Calculated properties

| compound | symmetry | system | method | remark | result | expt. |
|---|---|---|---|---|---|---|
| orthorhombic CuSrO$_{2}$ | - | 2.5 GPa | DFT-r2SCAN | - | a 3.536 Å; b-axis lattice constant 16.08 Å; length of lattice vector c 3.906 Å; calculated density 5.478 g/cm3; mean NN distance 2.028 Å; min. Sr–1NN distance 2.465 Å | CuSrO2 (Cmcm): a = 3.57, b = 16.32, c = 3.91 Å (300 K, on the paper's own axes); CuSrO2 (Cmcm) at ambient pressure: density 5.32 g/cm³ (single crystal, X-ray density) |
| GaCd$_{2}$LiS$_{4}$ | I$\bar{4}$2m | (001) biaxial strain, ε$_{∥}$ = +3%, ε$_{⊥}$ = 0 | DFT-PBEsol | - | lowest q = 0 optical phonon frequency ν$_{opt}$ (minus sign if imaginary) 65.12 cm^-1 | - |
| GaAu$_{3}$Ba$_{2}$ | Pmm2 | - | DFT (LDA) | doubtful: it includes the strain energy of another functional's geometry | enthalpy of formation -0.65 eV per atom | - |
| Ag$_{2}$YMg | Fm$\bar{3}$m | - | DFT-PBEsol | - | electronic DOS in a window of about ±0.2 eV centered on the Fermi energy 0.745 states/eV per atom; average Fermi velocity 4.990 10⁵ m/s; G$_{VRH}$ 19.83 GPa; E$_{Hill}$ 54.65 GPa; elastic stiffness coefficient c$_{11}$ 95.62 GPa; elastic stiffness coefficient c$_{12}$ 64.46 GPa | - |
| Pb2TeCl2 | P-3m1 | - | GLLB-SC | - | harmonic mean of the directional hole effective masses 0.755 m₀ | - |
| CuInSn | P42/mmc | - | SevenNet-0 (machine-learned potential) | - | mean atomic volume 22.5 Å³ per atom | - |
| orthorhombic lanthanum gallate | Pnma | +4.5% shear, axes [001] and [010] | DFT-r2SCAN | - | lowest q = 0 optical phonon frequency ν$_{opt}$ (minus sign if imaginary) 63.05 cm^-1 | - |
| Au$_{2}$GeSSe$_{2}$ | Cmc2$_{1}$ | - | DFT-r2SCAN | - | lowest q = 0 optical phonon frequency ν$_{opt}$ (minus sign if imaginary) 29.38 cm^-1 | - |